Calculated properties

At the DFT (r2SCAN) level, rock-salt PbSe (space group Fm-3m) shows a volume of 29.2 Å³ per atom. In the lab, it shows a volume of 28.71 Å³/atom (diffraction).
At the PBE+U level, CrNdO₆S (space group No. 163) shows a formation energy of -2.36 eV per atom.
According to PET-OMAD-S (machine-learned potential), H₂SiTe (space group No. 123) has a formation energy of 0.22 eV per atom.
According to MACE-MPA-0 (machine-learned potential), hcp magnesium (space group No. 194) (under biaxial strain of -1.2% in the (112̄0) plane) (remark: without LO-TO splitting) has a highest zone-center phonon of 233 cm⁻¹. Experimentally, unstrained Mg (hcp, P63/mmc) has a highest zone-centre phonon of 7.23 THz (290 K, Γ3+ mode, from force-constant fit to measured phonon data).